Compound	Space group	Case	measured	Method	Result
K2WBr6	I4/m	-	-	r2SCAN+U+rVV10	largest on-site spin moment (sphere-integrated) 1.40 Bohr magnetons
Ti$_{3}$RuTe$_{6}$ (titanium ruthenium telluride)	#148	-	-	r2SCAN meta-GGA	Fermi-level DOS including spin-orbit effects 0.37 per eV per atom
Ba$_{3}$ZnMo$_{2}$O$_{9}$ (barium zinc molybdenum oxide)	#5	-	-	r2SCAN+U	O 2p electron count per atom (filled states) 5.1; VBM-referenced center of mass of the occupied O 2p partial DOS -3.62 eV
Sc2ZrCu3	P4/mmm	-	-	r2SCAN meta-GGA	magnetic moment 0.00 μB/atom
Ce(HCO$_{2}$)$_{3}$	#160	-	-	r2SCAN+U	magnetic moment on the cerium atom 0.96 Bohr magnetons
Mn-Pt-Ag compound Mn$_{2}$Pt$_{9}$Ag	#123	-	-	r2SCAN meta-GGA	average Bader volume per Mn atom 9.5 Å3; average Bader volume per Pt atom 16.6 Å3; average Bader volume per Ag atom 13.4 Å3
La-Rh-Ga compound La$_{3}$RhGa	#12	-	-	r2SCAN meta-GGA	average Bader volume per La atom 28.1 Å3; average Bader volume per Rh atom 28.3 Å3; average Bader volume per Ga atom 32.4 Å3
La2PdSi3	P6/mmm	-	-	r2SCAN meta-GGA	V$_{zz}$(Pd) 11.9 ×10²¹ V/m²; quadrupole asymmetry parameter for palladium 0.00; Pd NQCC (absolute value) 190 MHz; highest-frequency Pd NQR line 57.0 MHz; V$_{zz}$(Si) 2.05 ×10²¹ V/m²; quadrupole asymmetry parameter for silicon 0.11
C$_{4}$H$_{4}$BrN$_{2}$NaO$_{3}$	#15	-	-	r2SCAN+rVV10	ratio of bulk to shear moduli (K/G) 2.14; longitudinal elastic wave velocity (v$_{l}$) 4.09 km s⁻¹; transverse sound velocity 2.20 km s⁻¹; mean acoustic wave velocity 2.45 km s⁻¹; Debye temperature T$_{D}$ 326 K; glass limit of κ$_{lat}$ 0.94 W/m·K
Zr-Ni-Rh compound Zr$_{4}$Ni$_{3}$Rh	#25	-	-	r2SCAN meta-GGA	Zr 4d electron count per atom (filled states) 3.1; centre of gravity of the occupied Zr 4d states with respect to the Fermi energy -2.26 eV; Ni 3d electron count per atom (filled states) 8.8; centre of gravity of the occupied Ni 3d states with respect to the Fermi energy -2.26 eV; Rh 4d electron count per atom (filled states) 8.3; centre of gravity of the occupied Rh 4d states with respect to the Fermi energy -3.15 eV
hexagonal GeSb4Te7	P-3m1	-	Debye temperature = 187.5 K (trigonal layered 147 phase, single crystal, calorimetric, heat capacity)	r2SCAN+rVV10	ratio of bulk to shear moduli (K/G) 1.48; longitudinal elastic wave velocity (v$_{l}$) 3.17 km s⁻¹; transverse sound velocity 1.89 km s⁻¹; mean acoustic wave velocity 2.09 km s⁻¹; Debye temperature T$_{D}$ 197 K; glass limit of κ$_{lat}$ 0.39 W/m·K
Sc2Rh5P2	P4/mmm	-	-	r2SCAN meta-GGA	average Bader volume per Sc atom 10.2 Å3; average Bader volume per Rh atom 17.2 Å3; average Bader volume per P atom 13.6 Å3
Co-Rh-Cu-Ga compound CoRh$_{4}$CuGa$_{2}$	#123	-	-	r2SCAN meta-GGA	volume scaling exponent of the magnetic moment 0.62; modulus of hydrostatic compression 217 GPa
La$_{2}$I$_{3}$Cl$_{3}$	#174	-	-	r2SCAN+rVV10	volume 31.7 A^3/atom
Hf2Ru3In	P4/mmm	-	-	r2SCAN meta-GGA	Bader partial charge averaged over Hf sites 1.60 e; Bader partial charge averaged over Ru sites -1.22 e; Bader partial charge averaged over In sites 0.47 e
YScO$_{2}$S	#99	-	-	r2SCAN meta-GGA	E$_{hull}$ 38 meV atom⁻¹; atomisation energy per atom 6.75 eV/atom; volumetric mass density 3.86 g cm⁻³
MnRuGe (manganese ruthenium germanide)	#189	-	-	r2SCAN meta-GGA	R(450 nm) 56 %; R(550 nm) 51 %; R(633 nm) 50 %; R(650 nm) 51 %
Fe$_{3}$In$_{2}$S$_{2}$ (iron indium sulfide)	#166	-	-	r2SCAN meta-GGA	interband ε$_{2}$ at 0.5 eV 35; interband ε$_{2}$ at 0.75 eV 36; interband ε$_{2}$ at 1 eV 26; interband ε$_{2}$ at 1.25 eV 22; interband ε$_{2}$ at 1.5 eV 15; interband ε$_{2}$ at 2 eV 12
NaLiRuF6	C2/c	99Ru Mössbauer spectrum	-	r2SCAN meta-GGA	Ru Mössbauer shift δ (w.r.t. Ru metal) -0.32 mm/s; Ru quadrupole coupling constant 1.76 mm/s; V$_{zz}$(Ru) 22.8 ×10²¹ V/m²; quadrupole asymmetry parameter for ruthenium 0.36
PTeCl$_{9}$	#46	-	-	r2SCAN+rVV10	E$_{hull}$ 0.0 meV atom⁻¹; atomisation energy per atom 2.47 eV/atom; volumetric mass density 2.61 g cm⁻³; formation energy per atom including spin-orbit coupling -0.843 eV/atom
Ra2PoBr2	P-3m1	-	-	r2SCAN+rVV10	enthalpy of formation -2.18 eV/atom
GeRuS	#31	-	-	r2SCAN meta-GGA	effective mass of holes in the c direction 0.65 m₀; m*$_{h}$,a 1.6 m₀; effective mass of holes in the b direction 1.8 m₀
La2Cu5Si3	Ibam	-	-	r2SCAN meta-GGA	Drude plasma energy ħΩ_p 3.33 eV; square root of the mean-square Fermi velocity 3.78 ×10⁵ m/s; resistivity–mean free path product (ρλ) 18.6 ×10⁻¹⁶ Ω m²; minimum plasma frequency 3.24 eV; maximum Drude plasma frequency 3.45 eV; ρλ along the most favorable axis 17.8 ×10⁻¹⁶ Ω m²
ThSiSe	#139	-	-	r2SCAN meta-GGA	400–700 nm absorption cross section per volume of a sphere in water in the small-particle limit 9.6 μm²/μm³; 700–1350 nm absorption cross section per volume of a sphere in water in the small-particle limit 10 μm²/μm³